First-principles data

cubic Mg₂Si by DFT-HSE06 → orientation-averaged shear modulus G 49.9 GPa, Young's modulus (isotropic average) 116 GPa, Poisson's ratio (polycrystalline average) 0.165, single-crystal elastic constant C11 126 GPa, single-crystal elastic constant C12 23.7 GPa, single-crystal elastic constant C13 23.7 GPa [measured: shear modulus 47.6 GPa (single crystal, isotropic average of measured single-crystal elastic constants), Young's modulus 120 GPa (antifluorite), Poisson's ratio 0.18, C11 121 GPa (single crystal, 298 K, adiabatic), C12 22 GPa (single crystal, 298 K, adiabatic)]